{"compound": "CaZn5", "space_group": "P6/mmm, hexagonal", "method": "r²SCAN", "average volume of calcium atoms by Bader partitioning [Å^3]": 14.2, "average volume of zinc atoms by Bader partitioning [Å^3]": 17.6}
{"compound": "Ba2CuO3", "space_group": "Immm", "method": "r²SCAN", "magnitude of the Cu quadrupole coupling constant [MHz]": 20.7, "max. NQR freq. (Cu) [MHz]": 10.4}
{"compound": "BHf2Sn", "space_group": "P6_3/mmc, hexagonal", "method": "r²SCAN", "mean atomic volume [Å³ per atom]": 18.6}
{"compound": "Fe3Hf2Sn", "space_group": "P6_3/mmc, hexagonal", "method": "r²SCAN", "modulus of elasticity in shear [GPa]": 73.4, "Young modulus [GPa]": 186, "Poisson's ratio (μ)": 0.27, "theoretical density [g/cc]": 11.1, "bulk modulus under hydrostatic loading [GPa]": 132, "universal anisotropy index (5G_V/GR + KV/KR − 6)": 0.47}
{"compound": "B2Ni3Sc", "space_group": "Imma, orthorhombic", "method": "r²SCAN", "interband imaginary permittivity ε″ at 0.5 eV": 54, "interband imaginary permittivity ε″ at 0.75 eV": 36, "interband imaginary permittivity ε″ at 1 eV": 31, "interband imaginary permittivity ε″ at 1.25 eV": 30, "interband imaginary permittivity ε″ at 1.5 eV": 25, "interband imaginary permittivity ε″ at 2 eV": 15}
{"compound": "FeCoPt6", "space_group": "P4/mmm", "method": "r²SCAN", "bulk modulus K [GPa]": 247}
{"compound": "Fr2O8P2Zr", "space_group": "P-3m1, trigonal", "method": "r²SCAN", "mean atomic volume [Å³ per atom]": 19.3}
{"compound": "C12H13CuN3O6", "space_group": "P-1, triclinic", "method": "r2SCAN+rVV10", "E_f [eV atom⁻¹]": -0.28}
{"compound": "KO6UW", "space_group": "Imma, orthorhombic", "method": "r2SCAN+U", "E_f [eV atom⁻¹]": -2.71}
{"compound": "GeS8V4", "space_group": "I-4m2, tetragonal", "method": "HSE", "calculated Eg [eV]": 1.04, "measured": "GeS8V4 (cubic lacunar spinel, F-43m): band gap = 0.35 eV (single crystal, 300 K, infrared reflectivity)"}
{"compound": "Na2BeSnF6", "space_group": "P1", "method": "r²SCAN", "calculated smallest same-k valence-to-conduction gap with SOC [eV]": 5.25}
{"compound": "Ga3MnPt4Y2", "space_group": "P-4m2, tetragonal", "method": "r²SCAN", "calculated band gap with SOC [eV]": 0.00}
{"compound": "Pt4Ru5", "space_group": "I4/mmm, tetragonal", "method": "r²SCAN", "450 nm reflectance [%]": 74, "550 nm reflectance [%]": 77, "633 nm reflectance [%]": 79, "650 nm reflectance [%]": 79}
{"compound": "Br6Cs2LiNi", "space_group": "P-3m1, trigonal", "method": "r2SCAN+U+rVV10", "5p-projected electron count per Cs site in the occupied bands": 6.0, "centroid of the occupied Cs 5p PDOS (EF = 0) [eV]": -6.60, "3d-projected electron count per Ni site in the occupied bands": 8.3, "centroid of the occupied Ni 3d PDOS (EF = 0) [eV]": -3.47, "4p-projected electron count per Br site in the occupied bands": 5.5, "centroid of the occupied Br 4p PDOS (EF = 0) [eV]": -1.44}
{"compound": "sainfeldite (Ca5(HAsO4)2(AsO4)2·4H2O)", "method": "r²SCAN", "average volume of calcium atoms by Bader partitioning [Å^3]": 12.1, "average volume of hydrogen atoms by Bader partitioning [Å^3]": 1.8, "average volume of arsenic atoms by Bader partitioning [Å^3]": 8.0, "average volume of oxygen atoms by Bader partitioning [Å^3]": 17.5}
{"compound": "Ti6Ni16Ge7", "space_group": "Fm-3m", "method": "r²SCAN", "mean atomic volume [Å³ per atom]": 12.4}